First-principles data

Task: estimate the DFT-HSE06 result for Cu2GeS3 (Cmc21).
Answer: theoretical band-gap energy 1.50 eV
Experiment gives Cu2GeS3 (Cc) a band gap of 1.59 eV (exciton photoluminescence).

Q: What does DFT-HSE06 give for K₄TlCl₅ (Immm, #71)?
A: The theoretical band-gap energy is 4.81 eV.

Task: estimate the DFT-HSE06 result for BaTeSe₃ (P2₁/m, #11).
Answer: theoretical band-gap energy 1.43 eV

Q: What does GW (G0W0 from r2SCAN) give for SrAg2F8 (I422)?
A: The theoretical band-gap energy is 5.47 eV.

Q: What does DFT-HSE06 give for Sn₅(BF₄)F₉ (P2₁/c, #14)?
A: The theoretical band-gap energy is 4.92 eV.

Q: What does GW (G0W0 from r2SCAN) give for InGaAlSb₃ (Imm2, #44)?
A: The theoretical band-gap energy is 0.98 eV.

Task: estimate the r2SCAN+rVV10 result for Cs₂Sb (Pnma, #62).
Answer: theoretical band-gap energy 0.59 eV

Task: estimate the DFT-HSE06 result for NaAcFeH₆ (P3m1, #156).
Answer: theoretical band-gap energy 2.94 eV